DFT results

Sn₂Co [Fm3̄m], (001) plane strained biaxially by -0.5% / r²SCAN+rVV10+SOC / cell volume per atom 19 A^3/atom; vs experimental value: unstrained Sn2Co (I4/mcm): volume = 18.42 Å³/atom (diffraction)
ZrHgCu₂Se₂Te₂ [Fmm2], (100) plane strained biaxially by +2% / PBEsol / cell volume per atom 27 A^3/atom